tetragonal Tl₂MnSiO₅ (P4/nmm, No. 129) by PBE+U -> highest spin magnetic moment among all atomic sites 4.620 μB
orthorhombic Gd₂V₂Cr₂P₅ (Ibam, No. 72) by PBE+U -> highest spin magnetic moment among all atomic sites 6.910 μB
perovskite rubidium manganese trifluoride by DFT-PBE -> highest spin magnetic moment among all atomic sites 4.843 μB
tetragonal Ba₂TiRuO₆ (P4/mmm, No. 123), under biaxial strain of +1.5% in the (100) plane by DFT-PBE (remark: doubtful) -> highest spin magnetic moment among all atomic sites 0.439 μB
cubic manganese ditelluride (Fd3̄m, No. 227) by DFT-HSE06 -> highest spin magnetic moment among all atomic sites 3.913 μB [experiment: MnTe2 (cubic, Pa-3): ordered moment = 5 μB (for Mn, 4.2 K)]
NiSnO₂Cl₂, 2D sheet, uniaxial ε = +1.5% along the shortest lattice translation by DFT-PBE -> highest spin magnetic moment among all atomic sites 1.551 μB, strain-induced change in total energy 1.676 meV/atom, uniaxial stress as force per unit width (positive for tension) 1.504 N/m
ramsdellite manganese dioxide (Pnma, No. 62) by DFT-PBEsol -> highest spin magnetic moment among all atomic sites 2.530 μB [experiment: MnO2 (rutile, P42/mnm): ordered moment = 2.34 μB (for Mn, neutron scattering)]
rhombohedral BaFe₂HfO₆ (R3, No. 146), under biaxial strain of +1% in the (101̄0) plane by DFT-PBE -> highest spin magnetic moment among all atomic sites 3.746 μB, strain-induced change in total energy 1.291 meV/atom, mean in-plane stress σ∥ (positive = tensile) 1.712 GPa
BiMn2SbO6 (Cmcm) by DFT-r2SCAN -> highest spin magnetic moment among all atomic sites 4.480 μB
rhombohedral Bi₂FeAlO₆ (R3̄, No. 148), under biaxial strain of -2% in the (0001) plane by DFT-r2SCAN -> highest spin magnetic moment among all atomic sites 4.112 μB
LiCoPO4 (I-4) by DFT-HSE06 -> highest spin magnetic moment among all atomic sites 2.708 μB [experiment: LiCoPO4 (olivine, orthorhombic, Pnma): ordered moment = 3.54 μB (single crystal, for Co, 2 K, single-crystal neutron diffraction)]
TiVHfS₆, 2D sheet by r2SCAN+rVV10 -> highest spin magnetic moment among all atomic sites 1.017 μB